compound	symmetry	case	lab value	theory	remark	result
Ti2RuAl	Immm	-	-	WC	-	formation energy -0.5 eV/atom
MgScRh	I4mm	-	-	PET-OMat-S (machine-learned potential)	-	lowest optical phonon at the zone centre (negative if imaginary) 172.4 cm⁻¹
La2Zr2O7	C2/m	-	La2Zr2O7 (Fd-3m): bulk modulus = 168 GPa (powder, synchrotron XRD in a diamond anvil cell)	PET-OMAD-S (machine-learned potential)	-	bulk modulus 98 GPa
In3GaP3As	Amm2	-	-	PET-MAD-S 1.6 (machine-learned potential)	-	formation energy -0.4 eV/atom
RbLiGeF6	P312	cell parameters taken from CsLiGeF6	-	HSE06+BSE	-	binding energy of the lowest direct exciton 3.119 eV; energy of the lowest bright exciton 6.141 eV; refractive index at 589 nm with excitons 1.424
NiRhF6	R-3	-	-	sX-LDA	-	net magnetic moment 0.4 μB/atom
Hg2STe	P-4m2	under biaxial strain of +2% in the (001) plane	-	DFT (r2SCAN)	without LO-TO splitting	highest zone-center phonon frequency 201 cm-1
Mg2Zn3Se3TeS	Cm	-	-	DFT (LDA)	-	mean electron effective mass 0.12 m_e
Y2SiSe	R-3m	cell parameters taken from Sc2SiSe	-	DFT (r2SCAN)	-	mean distance to the nearest neighbour 2.730 Å; mean distance from the Y site to its 6 nearest neighbours 2.744 Å
Rb2TeBr4	I4/mmm	on the lattice of Rb2SeBr4	-	DFT (r2SCAN)	without LO-TO splitting	highest zone-center phonon frequency 161 cm-1
Y2La2ON3	Pm	-	-	SevenNet-l3i5 (machine-learned potential)	-	formation energy -1.9 eV/atom
Ta2Ge	I4/mmm	cell parameters taken from Ta2Sn	-	HSEsol	without LO-TO splitting	highest zone-center phonon frequency 159 cm-1